DFT results

Pb₂STe (P-4m2, no. 115)
functional: DFT-PBE
remark: without LO-TO splitting
maximum zone-center phonon frequency (no LO-TO splitting): 175 1/cm

insoluble anhydrite (CaO₄S), biaxially strained by -2.4% in the (001) plane
functional: DFT-PBEsol
remark: without LO-TO splitting
maximum zone-center phonon frequency (no LO-TO splitting): 1124 1/cm
experimental value: unstrained CaO4S (Cmcm): highest zone-centre phonon 1160 cm⁻¹ (Raman)